DFT results

[r²SCAN] CeNiPb (100) (space group F-43m), no spin (remark: may be polar): surface energy = 1.15 J/m2
[r²SCAN] AlGeP (space group P3m1): density = 3.38 g/cm³, energy above competing phases = 63 meV/atom, cohesive energy = 4.06 eV/atom
[r²SCAN] La3OsO7 (space group Cmcm): shear modulus = 66 GPa, Young's modulus = 169 GPa
[HSE] Cd2Ti3O8 (space group P63mc): theoretical band gap = 3.90 eV
[HSEsol] Ag8Mg3Ga4WF28 (space group P1): theoretical least direct gap = 1.16 eV, density = 5.65 g/cm³, energy above competing phases = 132 meV/atom
[r²SCAN] Mg2Ta3WN6 (space group P63/mcm): shear modulus = 195 GPa, Young's modulus = 478 GPa
[GGA-PBEsol] HfTi3N4 (space group Cmmm): magnetic moment = 0.00 μB/atom
[r²SCAN] Fe3Ni6Zn (100) (space group P21/m): work function = 4.22 eV
[the study of a defect (r²SCAN, against HSE06's band edges)] In4SnSe4 (space group Pa-3), interstitial O: defect's formation energy in mid-gap, under the growth that favours it = 0.99 eV, interstitial's formation energy in mid-gap, from its element = -1.77 eV
[r²SCAN] Sr3CaO4 (100) (space group Pm-3m): surface energy = 0.62 J/m2
[r²SCAN] C40 TaSi2 (space group P6222), no spin: volume = 14.4 Å³/atom [expt.: TaSi2 (P6422): volume = 14.47 Å³/atom (diffraction)]
[r²SCAN] Zr5NiGe3 (space group P63/mcm): bulk modulus = 133 GPa
[r²SCAN+rVV10] Li4Mg (space group R-3m): bulk modulus = 18 GPa
[RPBE] Cu6SnGe (001) (space group Pmm2): adsorption energy of O by RPBE = 1.00 eV, adsorption energy of CO by RPBE = -0.53 eV, adsorption energy of O less that of CO by RPBE = 1.53 eV
[r²SCAN+rVV10] GeS3 (space group P21/m): magnetic moment = 0.00 μB/atom
[r²SCAN] Hf2Ga (space group I4/mcm): elongation of the equilibrium shape = 1, flatness of the equilibrium shape = 1.05, mean surface energy of the equilibrium shape = 1.98 J/m², formation energy of a 5 nm particle = -0.165 eV per atom, sphericity of the equilibrium shape = 0.97